Zr4Al2CN [P-31m] | PET-OMat-S (machine-learned potential) | bulk modulus K: 124 GPa
HfMnZn [Ama2], in the unit cell of TaMnZn | GGA-PBE | DOS near E_F (about ±0.4 eV): 0.904 states/eV per atom
MgZnSn₂O₆ [R3], under biaxial strain of -1.2% in the (0001) plane | MACE-MPA-0 (machine-learned potential) | elastic strain energy: 3.556 meV atom⁻¹ | average in-plane stress (tensile positive): -4.072 GPa
MgZn₂ [C2/m] | GGA-PBE | DOS near E_F (about ±0.2 eV): 0.297 states/eV per atom | ΔE relative to P63/mmc: 86.66 meV atom⁻¹
TaMoN₂ [P6̄m2] | BLYP | calculated band gap E_g: 0.00 eV
ordered Sn₀.₂Si₀.₈ [Imma] | GGA-PBE | cell volume per atom: 23.1 Å3/atom
chromium disulfide [P3̄m1], under biaxial strain of +1.6% in the (0001) plane | rev-vdW-DF2 | DOS near E_F (about ±0.2 eV): 0.671 states/eV per atom | average v_F: 2.747 10⁵ m/s | DOS spin polarization near E_F: 84.78 % | largest single-site spin moment (m_max): 2.347 μ_B | elastic strain energy: 3.770 meV atom⁻¹ | average in-plane stress (tensile positive): 2.402 GPa
tungsten disulphide [R3̄m] | GGA-PBE | DOS near E_F (about ±0.2 eV): 0.347 states/eV per atom | average v_F: 4.569 10⁵ m/s
Zn2GaAl3O8 [Cm], +1.6% biaxial strain in the (100) plane | GGA-PBEsol | first-shell Ga bond distance (max.): 2.011 angstrom | lattice strain perpendicular to the (100) planes: -1.090 %
B2 nickel monosilicide | GGA-PBEsol | cell volume per atom: 11.0 Å3/atom [experimental value: NiSi (Pnma): volume 12.09 Å³/atom (diffraction)]
cubic perovskite potassium niobium oxide, +1.2% uniaxial deformation along [111] | GGA-PBE | cell volume per atom: 13.1 Å3/atom [experimental value: unstrained KNbO3 (P4mm): volume 12.98 Å³/atom (diffraction)]
CaPdBr₆ [R3̄] | RPBE | lowest optical-branch frequency at the BZ center (negative for an imaginary mode): 48.55 cm-1
θ-tantalum mononitride | PW91 | density of states at the Fermi energy: 0.030 states/eV per atom
Rb4Cu3VF12 [I4/mmm] | PBE+U | magnetic moment per atom: 0.06 μ_B/atom
BiAsS₃, atomically thin sheet, in the unit cell of BiSbS₃ | DFT-LDA | electron affinity (EA): 5.63 eV
HfWGe₂Si₂ [C2] | r²SCAN | cell volume per atom: 15.7 Å3/atom
B2 VRu [Pm3̄m] | DFT-LDA | DOS near E_F (about ±0.2 eV): 1.505 states/eV per atom | average v_F: 3.127 10⁵ m/s
Pb2CGe [P63mc] | GGA-PBE | formation energy from the elements: 0.99 eV atom⁻¹
hexagonal La2O3 [P-3m1], +1% biaxial strain in the (0001) plane | SevenNet-0 (machine-learned potential) | elastic strain energy: 2.007 meV atom⁻¹ | average in-plane stress (tensile positive): 1.914 GPa
MgLa₂TiO₆ [P4/mmm] | PW91 (remark: doubtful) | electron effective mass: 0.64 m0
Al2AsSb [P3m1] | WC | electron effective mass: 0.09 m0
IrS2 [P63/mmc] | PBE+D3(BJ) | ρ_calc: 8.121 g/cc | mean nearest-neighbour (NN) spacing: 2.397 angstrom | cell length a: 3.352 angstrom | c-axis lattice parameter: 10.77 angstrom | minimum distance from Ir to any other atom: 2.397 angstrom [experimental value: IrS2 (Pnma): density 8.43 g/cm³ (300 K)]
ZrTi₂N₃ [P3̄m1], -1.5% uniaxial deformation along [0001] | GGA-PBE | DOS near E_F (about ±0.2 eV): 0.369 states/eV per atom | elastic strain energy: 2.575 meV atom⁻¹ | uniaxial stress (tension positive): -5.290 GPa
indium monotelluride [C2/m], in the unit cell of InSe | PET-MAD-S 1.6+D3(BJ) (machine-learned potential) | bulk modulus K: 54 GPa [experimental value: InTe (I4/mcm): bulk modulus 28.7 GPa (high-pressure diffraction)]
LiPt₆Cd [P4/mmm] | GGA-PBEsol | cell volume per atom: 14.8 Å3/atom
TaW₇ [C2/m] | EAM (force field) | cell volume per atom: 16.1 Å3/atom
Ag₃NbSe₄ [Imm2] | GGA-PBEsol | DOS near E_F (about ±0.4 eV): 0.314 states/eV per atom | ΔE vs. P4̄3m order: 158.9 meV atom⁻¹
indium monosulfide [Pnnm], under biaxial strain of +3.6% in the (100) plane | GW (G0W0 from PBE) | calculated min. direct gap: 2.088 eV [experimental value: unstrained InS (orthorhombic, Pnnm): smallest direct gap 2.58 eV (single crystal, 10 K, optical absorption)]
Pb₂HfTiO₆ [P4mm] | r²SCAN (remark: doubtful) | electron effective mass: 1.01 m0
HfZrNi₂Al₂ [Amm2], under biaxial strain of +1% in the (001) plane | GGA-PBEsol | cell volume per atom: 15.6 Å3/atom
BaFCl [F-43m], at 8 GPa | PBE+D3 | calculated band gap E_g: 6.49 eV
BST50 [P4/mmm], under biaxial strain of +1.2% in the (110) plane | GGA-PBEsol | elastic strain energy: 3.541 meV atom⁻¹ | average in-plane stress (tensile positive): 4.027 GPa